First-principles data

Calculations on Hf2ZrCN2 in I4mm, tetragonal with WC yield a density of states within about 0.4 eV of the Fermi level of 0.249 states/eV per atom.
Calculations on Si7C in P-1, triclinic with WC yield a density of states within about 0.4 eV of the Fermi level of 0.089 states/eV per atom.
With SevenNet-l3i5 (machine-learned potential), we obtain for alpha-Bi2Pd in C2/m a formation energy of -0.24 eV per atom.
With DFT-PBEsol, we obtain for a (100)-oriented surface of In3PAs2 in I-4m2, tetragonal (thickness t = 4.3 Å) a calculated smallest direct gap of 1.475 eV. In experiments on bulk In3PAs2 (alloy, F-43m), the band gap is 0.7 eV (0 K, transmission edge and photoluminescence).
With DFT-r2SCAN, we obtain for ordered In0.125Ga0.5Al0.375Sb0.75As0.25 in Pm, monoclinic a calculated widest gap near the Fermi level of 0.374 eV and a calculated gap between filled and empty levels of 0.374 eV.
With PBE+D3(BJ), we obtain for the neutral Vac_Te defect (site 8 of 9) in a sheet of Bi2Sb4Te9 (30-atom supercell, elemental reference states) (remark: doubtful: it includes the strain energy of another functional's geometry) a formation energy of 1.53 eV.
With HSE06@PBE, we obtain for MgCd2Cl6 in P-31m, trigonal a calculated smallest direct gap of 5.257 eV.
Calculations on a (10-10)-oriented surface of Ta2TiC3 in P-3m1, trigonal (thickness t = 5.4 Å) with PET-OMat-S (machine-learned potential) yield a surface energy of 3.42 J/m².
With DFT-PBEsol, we obtain for the Cd_In defect in InGaAlP3 in P3m1, trigonal (biaxially strained by +1% in the ordered crystal's own (0001) plane, 1 out of 4) a substitution energy of 0.91 eV.
With RPBE+D3, we obtain for a (11-20)-oriented surface of ordered Mg0.5Cd0.5S0.5Te0.5 in R3m, rhombohedral (thickness t = 4.3 Å) (remark: doubtful: it includes the strain energy of another functional's geometry) a surface energy of 0.35 J/m².
With DFT-PBE, we obtain for a neutral Te interstitial in GeSb2Te4 in R-3m (28-atom cell) a density of states within about 0.4 eV of the Fermi level of 0.475 states/eV per atom.
Calculations on Sn-site vanadium (site 1 of 3) in ordered Sn1.5GeSi0.5N4 in Pm, monoclinic (x_V = 11.1%) with DFT-r2SCAN yield a net spin moment of the cell of 0.999 μB and a largest spin moment on one atom of 0.944 μB.
Calculations on the neutral Vac_K defect (6-fold site) in K5Te3 in I4/m, tetragonal (32 atoms per supercell) with DFT-PBE yield a mean outward shift of the defect site's first shell of neighbours of -0.124 Å and a largest shift of a host atom of 0.648 Å.
Calculations on the Sb_Ge defect (site 1 of 5) in ordered Ge2.5Si1.5C in Cm, monoclinic (x_Sb = 10%) with DFT-r2SCAN yield a density of states within about 0.4 eV of the Fermi level of 0.099 states/eV per atom.
Calculations on Fe2Co3Al in P4/mmm, tetragonal with DFT-PBE yield a magnetic moment of 1.60 μB per atom.
With DFT-r2SCAN, we obtain for a (11-20)-oriented surface of AgAuCuSn in P3m1, trigonal (thickness t = 4.2 Å) (remark: doubtful: it includes the strain energy of another functional's geometry) a surface energy of 0.78 J/m².